Simulation summary

PBE0@PBE predicts that tungsten dioxydichloride (space group Pmc21) (under uniaxial strain of -1% in the [100] direction) has a computed bandgap energy of 3.94 eV. In the lab, unstrained WO2Cl2 (Cc) shows a band gap of 2.8 eV (UV-vis diffuse reflectance).